Calculated properties

Formula; Symmetry; System; Theory; Remark; Result; experiment
ScInN2; R-3m; +1% biaxial strain in the (0001) plane; DFT (PBE); -; calculated Eg^dir 2.110 eV; -
SrTiNi2Zn; Amm2; -; PET-OMat-S (machine-learned potential); -; B0 52 GPa; -
antiperovskite SnCo3C; -; ε_biax = +2.4% in the (001) plane; PET-OMat-S (machine-learned potential); -; volume 12 Å³/atom; -
LiNbO3; Pna21; +1.2% biaxial strain in the (001) plane; HSE06@PBE; -; calculated Eg^dir 5.053 eV; unstrained LiNbO3 (R3c): smallest direct gap = 4.12 eV (optical absorption)
1T-ZrSe2; -; -; HSE06 hybrid DFT; -; calculated Eg^dir 1.792 eV; smallest direct gap = 1.61 eV
simple cubic Sb; -; initial symmetry P21/m; DFT (PBEsol); -; volume 29 Å³/atom; volume = 31.55 Å³/atom (diffraction)
Li2SbNbO6; R-3; +2% uniaxial strain along [11-20]; DFT (PBE); doubtful; average electron effective mass 0.68 m₀; -
ZrV; Pm-3m, cubic; +1.2% uniaxial strain parallel to [001]; PBE+rVV10L; -; total magnetic moment per atom 0.0 μB per atom; -
CoMnPr; Ima2, orthorhombic; -; DFT (PBE); doubtful: the run may have ended in a false, metastable or unconverged electronic or spin state; spin polarization P close to the Fermi level 19.76 %; -
TiZrSi2; Pmn2_1, orthorhombic; ε_biax = +2% in the (010) plane; DFT (PBE); -; "mean density of states in a window of roughly ±0.2 eV centred on EF 0.312 states/eV per atom; energy difference ΔE with respect to the unstrained lattice 10.54 meV atom⁻¹; average of the two in-plane principal stresses (tension taken as positive) 5.066 GPa"; -
HgFe5O8; I-4m2; -; PBE+U; -; calculated E_CBM − E_VBM over the mesh k-points only (may exceed the true Eg, taken as 0 if below 0.1 eV) 1.37 eV; -
Pd2Ni2SiGe3; Pm; -1% biaxial strain in the (001) plane; r²SCAN+rVV10; -; mean density of states in a window of roughly ±0.2 eV centred on EF 0.316 states/eV per atom; -
WSnO5; Pm, monoclinic; -; DFT (PBE); -; volume 14 Å³/atom; -
Mg3HgS3Se; P3m1, trigonal; -; PBE0@PBE; -; calculated electronic band gap 2.3 eV; -
1T-HfS2; P-3m1, trigonal; -; GW (G0W0 from PBE); -; calculated electronic band gap 1.8 eV; band gap = 1.99 eV (1T, CdI2-type, 300 K, optical absorption)
B3NPAs; P3m1, trigonal; -; r2SCAN meta-GGA; -; calculated electronic band gap 0.4 eV; -
K2BrI; P4/mmm, tetragonal; +4.5% shear deformation between [100] and [001]; GW (G0W0 from PBE); -; calculated electronic band gap 5.1 eV; -
HfOS; P213; -; DFT (PBE); -; average electron effective mass 0.93 m₀; -
Mo2W; P-3m1, trigonal; under biaxial strain of +3.6% in the (0001) plane, other dimensions fixed; r²SCAN+rVV10; -; "mean density of states in a window of roughly ±0.2 eV centred on EF 0.527 states/eV per atom; mean Fermi velocity ⟨vF⟩ 7.383 10⁵ m/s; energy difference ΔE with respect to the unstrained lattice 78.55 meV atom⁻¹; average of the two in-plane principal stresses (tension taken as positive) 20.58 GPa"; -
SnTiF8; -; atomically thin sheet; DFT (PBEsol); -; calculated electronic band gap 3.8 eV; -
Bi3SbSeSTe4; -; atomically thin sheet; PBE0@PBE; -; calculated Eg^dir 2.277 eV; -
AuNi3; R-3m; -; EAM (force field); without LO-TO splitting; highest optical phonon frequency at Γ 274 cm-1; -
SnSiGe2; Pm, monoclinic; ε_biax = +0.75% in the (100) plane; r2SCAN meta-GGA; -; volume 25 Å³/atom; -
Al2PAs; R3m, rhombohedral; ε_biax = -2.4% in the (0001) plane; DFT (PBE); -; volume 21 Å³/atom; -